Computed values

Task: estimate the GGA-PBEsol result for Fe₅RhPt₂ [I4/mmm, #139].
Answer: net magnetic moment μ 1.82 μB/atom

Q: What does SOGGA11 give for Cr2TiTe2Se2 [Cm]?
A: The net magnetic moment μ is 0.91 μB/atom.

Q: What does HSE03 give for NbCr₂MnO₈ [Cm, #8]?
A: The net magnetic moment μ is 0.67 μB/atom.

Task: estimate the mBEEF result for molybdenum iron boride (Mo₂FeB₂) [P4/mbm, #127] (under biaxial strain of +0.8% in the (110) plane).
Answer: net magnetic moment μ 0.45 μB/atom

Task: estimate the MS1 result for V₂Se₃ [P3̄1c, #163].
Answer: net magnetic moment μ 0.80 μB/atom

Q: What does GGA-PBEsol give for CrMnPt₆ [P4/mmm, #123] (under biaxial strain of +1% in the (110) plane)?
A: The net magnetic moment μ is 0.84 μB/atom.

Q: What does HSE06+D3(BJ) give for VNi2Te6 [C2/m] (at 3 GPa)?
A: The net magnetic moment μ is 0.22 μB/atom.

Q: What does DFT-LDA give for copper diarsenate (Cu₂As₂O₇) [C2/m, #12] (-1.6% strain applied along the [001] axis) (remark: doubtful: the run may have ended in a false, metastable or unconverged electronic or spin state)?
A: The net magnetic moment μ is 0.00 μB/atom.

Task: estimate the PBEsol+U result for Sr₂CuF₈ [C2/m, #12].
Answer: net magnetic moment μ 0.09 μB/atom

Task: estimate the sX-LDA result for Cr₂AlInSe₆ [Cm, #8] (AFM stacking of FM (001) layers).
Answer: net magnetic moment μ 0.00 μB/atom

Task: estimate the GGA-PBEsol result for Fe₅Al₃ [Im3̄m, #229] (+2% equibiaxial strain in (001), other strain components zero).
Answer: net magnetic moment μ 0.58 μB/atom

Q: What does r2SCAN meta-GGA give for MnPt₃ [P4/mmm, #123] (+2.4% equibiaxial strain in (001), other strain components zero)?
A: The net magnetic moment μ is 0.00 μB/atom.
In the lab, MnPt3 (Pm-3m) shows a net moment of 1.01 μB/atom (give or take 0.08, on a bulk sample).

Q: What does revPBE0 give for RbFeO₆I [P312, #149] (under 10 GPa pressure)?
A: The net magnetic moment μ is 0.22 μB/atom.

Q: What does OFR2 give for Mo₂IrO₆ [P3̄m1, #164] (under 7.5 GPa pressure) (remark: not the ground state)?
A: The net magnetic moment μ is 0.43 μB/atom.

Task: estimate the HSE06 hybrid DFT result for W₅Co [Cmmm, #65] (-1.5% strain applied along the [100] axis).
Answer: net magnetic moment μ 0.42 μB/atom

Task: estimate the DFT-LDA result for MnIr₂Ge [Fm3̄m, #225].
Answer: net magnetic moment μ 1.22 μB/atom

Q: What does HSE06 hybrid DFT give for FeMn2TiO6 [R3]?
A: The net magnetic moment μ is 0.60 μB/atom.

Task: estimate the GGA-PBEsol result for Co7Ag [P-6m2] (+1.2% uniaxial strain along [11-20]).
Answer: net magnetic moment μ 1.42 μB/atom

Q: What does r2SCAN meta-GGA give for Fe2Pt5Zn [I4/mmm]?
A: The net magnetic moment μ is 0.94 μB/atom.

Q: What does GGA-PBEsol give for Pd₂Co₃Pt₂Ni [I4̄m2, #119] (+1.5% equibiaxial strain in (100), other strain components zero)?
A: The net magnetic moment μ is 0.99 μB/atom.

Task: estimate the DFT-LDA result for Co₂PtNi [Amm2, #38].
Answer: net magnetic moment μ 1.10 μB/atom

Q: What does GGA-PBEsol give for Co2Pd2Cu3 [Imm2] (+2% uniaxial strain along [100], other dimensions held)?
A: The net magnetic moment μ is 0.58 μB/atom.

Q: What does AM05 give for PdFe2Te4 [C2/m] (spins parallel)?
A: The net magnetic moment μ is 0.29 μB/atom.

Task: estimate the r2SCAN+rVV10 result for Cr₂MoTe₆ [C2/m, #12] (keeping the V₂MoTe₆ lattice) (remark: doubtful).
Answer: net magnetic moment μ 0.43 μB/atom